DFT results

With r2SCAN+D3(BJ), we obtain for Pt5Zn3 (R-3m, no. 166) a calculated bandgap of 0.00 eV.
Calculations on Mg4AuGa (I422, no. 97) (constrained to the Mg4CuGa lattice) with DFT-HSE06 yield a calculated bandgap of 0.00 eV.
With DFT-HSE06, we obtain for Ag2CaPbCl6 (R3, no. 146) a calculated bandgap of 4.42 eV.
Calculations on wurtzite magnesium telluride with GW (G0W0@r2SCAN) yield a calculated bandgap of 3.97 eV. As measured, it has a band gap of 3.49 eV (β, wurtzite, direct).
Calculations on CaAgPO4 (I-4, no. 82) with DFT-HSE06 yield a calculated bandgap of 4.03 eV.
Calculations on Mg2SnSiN4 (I-42m, no. 121) with DFT-HSE06 yield a calculated bandgap of 2.67 eV.
Calculations on Ta2WCN2 (Pm, no. 6) (constrained to the Ta2NbCN2 lattice) with r2SCAN+SOC yield a calculated bandgap of 0.00 eV.
Calculations on Mo3Ru (P2/m) with DFT-HSE06 yield a calculated bandgap of 0.00 eV. Experiment gives Mo3Ru (phase not stated) a band gap of 0 eV (a metal, no gap).
With GLLB-SC, we obtain for magnesium germanium nitride (I-42d, no. 122) a calculated bandgap of 4.57 eV. As measured, MgGeN2 (Pna21) has a band gap of 4.28 eV (film, optical transmittance).
With DFT-HSE06, we obtain for GaBP2 (P-4m2, no. 115) (uniaxial ε_[100] = +1.6%, ε⊥ = 0) a calculated bandgap of 1.22 eV.
With DFT (LDA), we obtain for WRuAl2 (I4/mmm, no. 139) a calculated bandgap of 0.00 eV.
With DFT (LDA), we obtain for Cs2MgH4 (I4/mmm) (+1.6% uniaxial strain along [100], other dimensions held) a calculated bandgap of 2.73 eV.
Calculations on L12 TiIr3 (Pm-3m, no. 221) (at 10 GPa) with DFT-r2SCAN yield a calculated bandgap of 0.00 eV.
Calculations on cubic Laves phase TiCr2 (applied [001]–[110] shear of +1.12%) with HSE12 yield a calculated bandgap of 0.00 eV.
With DFT-HSE06, we obtain for AlBN2 (Pmc2_1, no. 26) (at 4 GPa) a calculated bandgap of 5.57 eV.
Calculations on Ca2HfS4 (I4/mmm, no. 139) with PBE0 yield a calculated bandgap of 1.63 eV.
With r2SCAN+rVV10, we obtain for Ge9Si5 (R3m) a calculated bandgap of 0.64 eV.
Calculations on weberite-type La3TaO7 (+1% strain applied along the [100] axis) with r2SCAN+D3(BJ)+SOC yield a calculated bandgap of 3.94 eV. As measured, unstrained La3TaO7 (orthorhombic weberite, Cmcm) has a band gap of 4.6 eV.
With DFT-HSE06, we obtain for Na2Rh (Fm-3m, no. 225) (at 3 GPa) a calculated bandgap of 0.00 eV.
With DFT-r2SCAN, we obtain for Bi2Te2Se (Immm) a calculated bandgap of 0.30 eV. Experiment gives Bi2Te2Se (R-3m) a band gap of 0.3 eV.
Calculations on Cd3S2Te (Imm2, no. 44) with DFT-HSE06 yield a calculated bandgap of 1.38 eV.
Calculations on SnPbTi2O6 (I4mm) with DD-r2SCANH yield a calculated bandgap of 2.43 eV.
Calculations on NaAg2ScCl6 (R-3, no. 148) (-1% strain applied along the [1-100] axis) with DFT-HSE06 (remark: doubtful: the cell may not be fully relaxed) yield a calculated bandgap of 4.63 eV.
Calculations on V3ReW2P6 (P-31m, no. 162) with SOGGA yield a calculated bandgap of 0.00 eV.